Simulation summary

Compound; Space group; Theory; ρ(300 K) [μΩ-cm]; experimental value
MgCoAl4; Pmma; PBEsol; 15.4; -
InSc2N; P63/mmc; r2SCAN; 21.6; -
Zn3Be5Ni6; P4/mmm; PBEsol; 6.8; -
Sc8N7; Fm-3m; PBEsol; 19.7; -
AlAuPr; Pnma; r2SCAN; 87.4; -
AlYCaGe2; Pnma; r2SCAN; 31.1; -
Li4Pt; I4/m; r2SCAN; 12.7; -
Ti3SiC2 (titanium silicon carbide); P63/mmc; r2SCAN; 19.0; resistivity = 22 μΩ cm
Ga3Dy; R-3m; r2SCAN; 32.2; -
Pd5Li6As; P2/m; r2SCAN; 11.1; -
BiSn5Rh6; P31m; r2SCAN; 22.4; -
Ga2NiLi; Fm-3m; r2SCAN; 7.2; -
Co2Sc5; C2/c; r2SCAN; 357.8; -
MgHf5N6; C2/m; r2SCAN; 22.1; -
Al9Ga3ZnSc2Si; Pmmm; r2SCAN; 12.7; -
Al6ZnSi2; C2/m; r2SCAN; 7.5; -
AlHf2C MAX phase; -; r2SCAN; 15.7; -
BeTiSi; P63/mmc; r2SCAN; 13.2; -
Ti4GeB4N; R3m; r2SCAN; 22.7; -
Cu2SrNaSb2; P-3m1; r2SCAN; 14.9; -
SnPd3Mg6; P4/mmm; r2SCAN; 8.8; -
BeTi3B4C; Amm2; r2SCAN; 11.6; -
Sc7YO4; R3m; r2SCAN; 105.9; -
Bi2NbHf; Amm2; r2SCAN; 94.3; -
TaHfC2; R-3m; r2SCAN; 16.5; -
fluorite-type copper dialuminide; -; r2SCAN; 4.0; CuAl2 (I4/mcm): resistivity = 6.5 μΩ cm (295 K)
antiperovskite InNd3N; Pm-3m; r2SCAN; 31.9; -
LuB4 (lutetium tetraboride); P4/mbm; r2SCAN; 20.5; -
MgZn2-type Tc2Sc; -; r2SCAN; 90.6; -
V4C3; R-3m; PBEsol; 29.4; -
Sn4Sb; R-3m; r2SCAN; 18.7; -
Pd5InAs; P4/mmm; r2SCAN; 12.9; -